Ga4CuRu3 (R-3m, rhombohedral), under 4 GPa / DFT-PBEsol / volume 13 Å³/atom
As8Te3 (R-3m, rhombohedral) / rev-vdW-DF2 / density of states within about 0.4 eV of the Fermi level 0.198 states/eV per atom
TaLi3O4 (Pmn21, orthorhombic), under 5 GPa / DFT (r2SCAN) / volume 10 Å³/atom; vs lab value: TaLi3O4 (C2/c) at ambient pressure: volume = 9.43 Å³/atom (293 K, diffraction)
CoC4N2H4Br2 (Cmmm, orthorhombic), constrained to the CoC4N2H4Cl2 lattice / r²SCAN+rVV10 / largest spin moment on one atom 0.958 μB
Sn5Se4Te (I4/mmm, tetragonal) / DFT-PBEsol / energy of formation -0.4 eV/atom
C14H16Cl2N2O6 (P-1, triclinic), under 8 GPa / HSE06+D3(BJ) (remark: doubtful) / hole mass (harmonic mean over directions) 3.974 m_e
Ge2O3 (Pnma, orthorhombic) / rev-vdW-DF2 / mean electron mass 0.87 m_e
Zn2MoTi2Zr (Cmmm, orthorhombic), uniaxially strained by -1.5% along [001] / DFT-PBEsol / volume 16 Å³/atom
SnGa2MgN4 (Pmm2, orthorhombic), uniaxially strained by -3.6% along [010] / DD-RSH-CAM / calculated band gap 1.9 eV
AuAgPd2W2 (Imma, orthorhombic) / EAM (force field) / shear modulus (Hill average) 37.93 GPa / Young's modulus (Hill average) 104.8 GPa / Poisson's ratio (Hill average) 0.382 / longitudinal speed of sound in a polycrystal 3.665 km/s / transverse speed of sound in a polycrystal 1.604 km/s / elastic Debye temperature 211.3 K
CH3N3O2Se (P-1, triclinic), under 8 GPa / r²SCAN+D3(BJ) / longest distance from O to its first shell of neighbours 1.606 Å / change in volume -20.89 %
CoFe5Mn2 (P4mm, tetragonal) / MACE-MPA-0 (machine-learned potential) / elastic constant C44 122.9 GPa / Poisson's ratio (Hill average) 0.261 / longitudinal speed of sound in a polycrystal 5.542 km/s / transverse speed of sound in a polycrystal 3.153 km/s / elastic Debye temperature 461.1 K
RuP4 (C2221) / hybrid DFT (HSE06) / density 4.891 g/cm³ / mean distance to the nearest neighbour 2.201 Å / lattice constant a 5.110 Å / lattice constant b 10.56 Å / lattice constant c 5.660 Å / mean distance from the Ru site to its 6 nearest neighbours 2.349 Å; vs lab value: RuP4 (r (CdP4 type), P21/c): density = 4.86 g/cm³ (298 K, X-ray density)
C7H8N4Te (P21, monoclinic) / HSE06+D3(BJ) / calculated band gap 2.4 eV
Mo2MnMgO8 (P2, monoclinic), under biaxial strain of +0.5% in the (010) plane / hybrid DFT (HSE06) / longest distance from O to its first shell of neighbours 2.183 Å / strain normal to the (010) plane -0.431 %
Pt2ZrS3Se3 (P3m1, trigonal) / rVV10 / shear modulus (Hill average) 30.69 GPa / Young's modulus (Hill average) 75.56 GPa / elastic constant C11 149.9 GPa / elastic constant C12 40.67 GPa / elastic constant C13 23.11 GPa / elastic constant C33 39.69 GPa
Ge2Si5C (P3m1, trigonal), under 3 GPa / DFT-PBEsol / volume 17 Å³/atom
ZnRu3Hf4 (P4/mmm, tetragonal) / DFT-PBEsol / elastic constant C33 270.8 GPa / elastic constant C44 85.33 GPa / Poisson's ratio (Hill average) 0.290 / longitudinal speed of sound in a polycrystal 4.750 km/s / transverse speed of sound in a polycrystal 2.582 km/s / elastic Debye temperature 335.3 K
OsKRbO2F4 (Cm, monoclinic) / GLLB-SC / calculated smallest direct gap 2.783 eV
Cs2TlCrF6 (Fm-3m) / PBEsol+SOC / largest spin moment on one atom 2.795 μB / largest orbital moment on one atom, in size 0.043 μB
ReVSe4 (Cm, monoclinic), under 2 GPa / HSE06+D3(BJ) / volume 18 Å³/atom
Al4PtNiCo10 (Imm2, orthorhombic), uniaxially strained by -4.5% along [100] / PBEsol+DMFT / largest lasting moment of a d shell in the paramagnet 0.627 μB / largest instantaneous moment of a d shell 1.531 μB / mass enhancement of the quasiparticles 1.923
W2B3 (Imm2) / SevenNet-0 (machine-learned potential) / volume 10 Å³/atom
Pt6CrMo (P4/mmm, tetragonal), under biaxial strain of +1% in the (100) plane / BEEF-vdW / calculated band gap 0.0 eV
SnIrRuMg (F-43m, cubic) / MACE-MPA-0 (machine-learned potential) / lowest optical phonon at the zone centre (negative if imaginary) 144.0 cm⁻¹
MoNb7 (P4/mmm, tetragonal), under biaxial strain of +1.5% in the (110) plane / PET-MAD-S 1.6 (machine-learned potential) / energy relative to the unstrained cell 2.167 meV/atom / mean in-plane stress, positive in tension 1.445 GPa
Magnéli phase Ti9O17, (010) biaxial strain, ε∥ = +2%, ε⊥ = 0 / HISS / calculated band gap 0.0 eV
GaRuV (P63/mmc, hexagonal), constrained to the VNiGa lattice / DFT-PBEsol / elastic constant C33 496.7 GPa / elastic constant C44 31.07 GPa / Poisson's ratio (Hill average) 0.388 / longitudinal speed of sound in a polycrystal 6.443 km/s / transverse speed of sound in a polycrystal 2.752 km/s / elastic Debye temperature 400.7 K
Al4Co5Ti3 (Pmm2, orthorhombic), under biaxial strain of +1.5% in the (010) plane / DFT-PBEsol / volume 13 Å³/atom
Ba4IrO6 (R-3c) / DFT-PBEsol / largest spin moment on one atom 0.538 μB
Hg3Cd5S8 (P3m1, trigonal), under biaxial strain of -0.8% in the (11-20) plane / Stillinger-Weber (force field) / energy relative to the unstrained cell 1.255 meV/atom / mean in-plane stress, positive in tension -1.010 GPa
C5H3I2N (Fmm2, orthorhombic), uniaxially strained by +1.5% along [100] / HSE06+D3 / lattice constant a 7.104 Å / lattice constant b 17.24 Å / lattice constant c 6.217 Å / density 2.887 g/cm³ / mean distance to the nearest neighbour 1.332 Å / shortest distance from C to its first shell of neighbours 1.080 Å; vs lab value: C5H3I2N (Fmm2): a = 6.804, b = 17.011, c = 6.196 Å (148 K, diffraction, on the paper's own axes)